{"compound": "CuAu-type copper indium diselenide", "method": "DFT (PBE)", "volume per atom [Å³/atom]": 25.4, "observed": "CuInSe2 (I-42d): volume 24.24 Å³/atom (diffraction)"}
{"compound": "PtAgCu2", "space_group": "R-3m, No. 166", "system": "[0001] axis strained by +1.6%, remaining dimensions unchanged", "method": "EAM (force field)", "ΔE vs. the undeformed cell [meV per atom]": 2.320, "axial stress under uniaxial loading (tensile positive) [GPa]": 3.314}
{"compound": "NbMo7N8", "space_group": "P3m1, No. 156", "method": "r2SCAN meta-GGA", "DOS near EF (about ±0.4 eV) [states/eV per atom]": 0.421}
{"compound": "copper indium sulfide", "system": "ultrathin sheet", "method": "DFT (PBEsol)", "ionisation energy [eV]": 5.70}
{"compound": "GaAl2P2As", "space_group": "Imm2, No. 44", "method": "PET-MAD-S 1.6 (machine-learned potential)", "E_form [eV/atom]": -0.62}
{"compound": "Li2NbBiO6", "space_group": "R-3, No. 148", "method": "DFT (PBE)", "Debye temperature derived from elastic moduli [K]": 517.4}
{"compound": "SnGeO2", "space_group": "P4/nmm, No. 129", "system": "ε_biax = +1.6% in the (001) plane, all other strains zero", "method": "rev-vdW-DF2", "remark": "doubtful", "direction-averaged hole mass mh (harmonic mean) [m0]": 0.946}
{"compound": "Ga4Se3S", "space_group": "P3m1, No. 156", "system": "+2% biaxial strain parallel to (0001)", "method": "optB86b-vdW", "theoretical band gap Eg [eV]": 0.43}
{"compound": "NdLa", "space_group": "R-3m, No. 166", "system": "+1.5% biaxial strain parallel to (0001)", "method": "MACE-MPA-0 (machine-learned potential)", "volume per atom [Å³/atom]": 37.1}
{"compound": "Sb8Te9", "space_group": "R-3m, No. 166", "system": "[11-20] axis strained by +2%, remaining dimensions unchanged", "method": "revPBE+D3(BJ)", "ΔE vs. the undeformed cell [meV per atom]": 3.376, "axial stress under uniaxial loading (tensile positive) [GPa]": 1.728}
{"compound": "KLaZr2O6", "space_group": "Pmm2", "method": "MACE-MPA-0 (machine-learned potential)", "E_form [eV/atom]": -3.31}
{"compound": "Hg4MgSeTe4", "space_group": "I-4, No. 82", "system": "uniaxial [110] strain of +0.75%", "method": "r2SCANh", "theoretical minimum vertical band gap [eV]": 0.489}
{"compound": "MnP-type rhodium germanide", "system": "under +2.4% shear between [001] and [010]", "method": "DFT (PBE)", "nearest-neighbor distance averaged over all atoms [Å]": 2.493, "minimum first-shell distance around Ge [Å]": 2.493, "distance from Ge to its farthest first-shell neighbor [Å]": 2.933}
{"compound": "HfNbO4", "space_group": "I41/a, No. 88", "method": "DFT (PBE)", "volume per atom [Å³/atom]": 11.3}
{"compound": "zinc chloride", "system": "ultrathin sheet", "method": "MACE-MPA-0+D3(BJ) (machine-learned potential)", "E_form [eV/atom]": -1.22}
{"compound": "Ge3Si", "space_group": "R-3m, No. 166", "system": "+0.5% biaxial strain parallel to (0001)", "method": "DFT (PBE)", "cell parameter a [Å]": 4.037, "c [Å]": 39.25, "volumetric mass density [g/cc]": 4.424, "nearest-neighbor distance averaged over all atoms [Å]": 2.444, "minimum first-shell distance around Si [Å]": 2.365, "distance from Si to its farthest first-shell neighbor [Å]": 2.458}
{"compound": "KScZr2O6", "space_group": "Pmm2, No. 25", "method": "MACE-MPA-0 (machine-learned potential)", "volume per atom [Å³/atom]": 14.9}
{"compound": "In3GaTeSe3", "space_group": "P3m1, No. 156", "system": "uniaxial [11-20] strain of +2%", "method": "PBE+D3(BJ)", "mean strain normal to the load axis [%]": -0.574}
{"compound": "EuAu2Sn", "space_group": "Fm-3m, No. 225", "system": "ε_biax = +2.4% in the (110) plane, all other strains zero", "method": "MACE-MPA-0 (machine-learned potential)", "ΔE vs. the undeformed cell [meV per atom]": 9.842, "average in-plane stress (tensile positive) [GPa]": 2.620}
{"compound": "WMoO6", "space_group": "P4cc, No. 103", "method": "SevenNet-0 (machine-learned potential)", "softest optical mode frequency at q = 0 (negative if unstable) [cm⁻¹]": -59.39}
{"compound": "ferroelectric orthorhombic hafnia", "method": "MACE-MPA-0 (machine-learned potential)", "volume per atom [Å³/atom]": 11.2, "observed": "HfO2 (P21/c): volume 11.53 Å³/atom (diffraction)"}
{"compound": "HfWNb2O8", "space_group": "Cmm2, No. 35", "method": "r2SCAN+rVV10", "remark": "doubtful: it includes the strain energy of another functional's geometry", "E_form [eV/atom]": -2.77}
{"compound": "zinc-blende SiGe", "space_group": "F-43m", "method": "DFT (PBE)", "G_VRH [GPa]": 55.96, "E_Hill [GPa]": 134.0, "elastic stiffness coefficient c11 [GPa]": 130.2, "elastic stiffness coefficient c12 [GPa]": 45.63, "elastic stiffness coefficient c44 [GPa]": 67.53}
{"compound": "Cu3Rh", "space_group": "R-3m, No. 166", "system": "keeping the Ru3Rh lattice", "method": "DFT (PBE)", "(ρλ)_ab [10⁻¹⁶ Ω m²]": 7.595, "c-axis resistivity–mean free path product [10⁻¹⁶ Ω m²]": 9.787}